Calculated properties

Measurements on SiO2 (Cc) find a volume of 14.74 Å³/atom (diffraction). We ran non-SCC DFTB (tight binding) on SiO2 [Cc, no. 9] and found that its mean atomic volume is 14 Å³/atom.
Experiment gives unstrained SrGaSiH (P3m1) a volume of 19.00 Å³/atom (diffraction). When SrGaSiH [P3m1, no. 156] (-1% (0001) biaxial strain) is calculated with DFT-PBE, the mean atomic volume is 19 Å³/atom.